{"compound": "Ba₂Lu₃F₁₃", "space_group": "C2/m", "method": "DFT-PBE", "energy of formation [eV/atom]": -3.92}
{"compound": "Rb₂PbO₃", "space_group": "Pnma", "method": "DFT-r2SCAN", "energy of formation [eV/atom]": -1.35}
{"compound": "MnNbO4", "space_group": "I-4m2", "method": "DFT-r2SCAN", "energy of formation [eV/atom]": -2.49}
{"compound": "FeVSiO5", "space_group": "C2/c", "method": "DFT-r2SCAN", "energy of formation [eV/atom]": -2.47}
{"compound": "K2PtCl6-type rubidium hexachloroplumbate", "measured": "formation enthalpy -1293 kJ/mol (single crystal, 298 K)", "method": "DFT-HSE06", "energy of formation [eV/atom]": -1.40}
{"compound": "Sr2RhTaO6", "space_group": "P21/c", "method": "DFT-PBE", "energy of formation [eV/atom]": -2.46}
{"compound": "lithium tetrafluoroaluminate (LiAlF₄)", "space_group": "C2/c", "method": "DFT-HSE06", "energy of formation [eV/atom]": -3.53}
{"compound": "B2 HfNi", "measured": "HfNi (Cmcm): formation enthalpy -96.7 kJ/mol (by direct synthesis calorimetry)", "method": "DFT-PBE", "energy of formation [eV/atom]": -0.42}